Simulation summary

crystal; space group; system; theory; result; experimental value
Rb(HF)(H2PO4); Pna21; -; DFT-r2SCAN; "clamped-ion dielectric permittivity ε(∞) 2.15; ionic dielectric constant ε_ion 3.73; optical index n 1.47; birefringence 0.039; below-bandgap Fresnel reflectance 0.036; optical polarizability 8.29 Å³ per formula unit"; -
LiAg₃O₂; Ibam; -; DFT-r2SCAN; "average phonon frequency of the Li atoms 364 cm^-1; average phonon frequency of the Ag atoms 110 cm^-1; average phonon frequency of the O atoms 376 cm^-1"; -
α-Ta5Si3; I4/mcm; -; DFT-r2SCAN; "plasma frequency ωp 2.5 eV; ⟨v_F²⟩^(1/2) 0.30 ×10⁶ m/s; density of states at the Fermi level for both spins 0.41 per eV per atom; electron–phonon coupling constant λ 0.44; transport electron-phonon coupling constant 0.45; median phonon energy weighted by α_tr²F(ω)/ω 16 meV"; -
YAl3N4; Cm; at 600 K; DFT-r2SCAN; "median velocity of phonons carrying heat along the best-conducting direction 3.2 km s⁻¹; median phonon lifetime (heat-carrying modes, κ_max direction) 4.9 ps"; -
ordered GeSe₀.₅S₀.₅; R3m; at a temperature of 300 K; r²SCAN+rVV10; "median speed of the phonons responsible for heat conduction along the hardest heat-flow direction 1.2 km s⁻¹; median lifetime of phonons carrying heat along the worst-conducting direction 3.0 ps"; -
PbVO₃Cl; Pnma; conduction electrons; HSE06 with spin–orbit coupling; "S (300 K, doping 1e+18 cm⁻³) -673 μV K⁻¹; S (300 K, doping 1e+19 cm⁻³) -475 μV K⁻¹; S (300 K, doping 1e+20 cm⁻³) -276 μV K⁻¹; S (300 K, doping 1e+21 cm⁻³) -85 μV K⁻¹"; -
LiMg2ReN4; Pmn21; at 300 K; DFT-r2SCAN; "κL 16 W/m·K; lattice contribution to thermal conductivity in the isotopically pure limit 16 W/m·K; κL at 100 nm grain size 8.9 W/m·K; lattice component of thermal diffusivity 6.8 mm²/s; constant-volume heat capacity 2.32 MJ/(m³ K); heat-capacity-weighted phonon–phonon linewidth in per cent of frequency 1.1"; -
γ-LiIO₃; -; -; DFT-r2SCAN; "C44 15.3 GPa; C55 9.2 GPa; C66 19.0 GPa"; -
CaLa2B10O19; C2; -; DFT-r2SCAN; volume 10.3 A^3/atom; volume 10.33 Å³/atom (diffraction)
CaTiTeO₆; P3̄1c; conduction electrons; HSE06 with spin–orbit coupling; "S (300 K, doping 1e+18 cm⁻³) -566 μV K⁻¹; S (300 K, doping 1e+19 cm⁻³) -370 μV K⁻¹; S (300 K, doping 1e+20 cm⁻³) -186 μV K⁻¹; S (300 K, doping 1e+21 cm⁻³) -45 μV K⁻¹"; -
double perovskite Ba₂SmSbO₆; -; holes; DFT-HSE06; "S (900 K, doping 1e+18 cm⁻³) 857 μV K⁻¹; S (900 K, doping 1e+19 cm⁻³) 659 μV K⁻¹; S (900 K, doping 1e+20 cm⁻³) 460 μV K⁻¹; S (900 K, doping 1e+21 cm⁻³) 263 μV K⁻¹"; -
Zn₂ZrF₈; C2/m; at a temperature of 300 K; DFT-r2SCAN; "phonon frequency below which 50% of the heat is carried for a grain size of 100 nm 60 cm^-1; phonon frequency below which 90% of the heat is carried for a grain size of 100 nm 233 cm^-1"; -